Computed values

- Tb₂MgGe₂ (space group No. 127), holes: r2SCAN + spin-orbit coupling (remark: The undoped crystal's own electrons and holes change the coefficient by 10 μV/K or more up to 10²¹ per cm³ at 300 K, up to 10²¹ at 600 K and up to 10²¹ at 900 K, and the second set's often at heavier doping and lower temperature too. Those values hang on the overlap, and on giving electrons and holes the same relaxation time. r2SCAN can close a real gap. In the DFT code and without spin-orbit coupling, HSE06 gives these bands no gap) S (600 K, doping 1e+18 cm⁻³) 4 uV/K, S (600 K, doping 1e+19 cm⁻³) 4 uV/K, S (600 K, doping 1e+20 cm⁻³) 4 uV/K, S (600 K, doping 1e+21 cm⁻³) 3 uV/K
- CrSb2S6 (space group C2/m), at 300 K: r2SCAN+rVV10 50% thermal conductivity accumulation frequency 47 cm^-1, 90% thermal conductivity accumulation frequency 119 cm^-1
- ZnGa2Se4 (space group P-42m): r2SCAN (remark: without LO-TO splitting) highest phonon wavenumber at q = 0 (without LO–TO splitting) 271 cm^-1; vs measured: ZnGa2Se4 (alloy, I-42m): highest zone-centre phonon = 265.3 cm⁻¹ (Raman)
- ordered Ga₀.₈₇₅Al₀.₁₂₅As (space group No. 216): r2SCAN maximum longitudinal piezoelectric stress coefficient 0.26 C/m², highest longitudinal piezoelectric charge constant d 2.1 pC/N, maximum piezoelectric strain constant in shear 3.7 pC/N, absolute value of the hydrostatic piezoelectric modulus d_h 0.0 pC/N, maximum longitudinal g coefficient 18.4 mV m/N, maximum thickness-mode electromechanical coupling coefficient k_t² 0.4 %